Benchmark for C10H10BrNS (P-1)

Volume
- calculated, r²SCAN+rVV10: 10.69 Å³/atom
- lab: 11.04 Å³/atom (153 K, diffraction)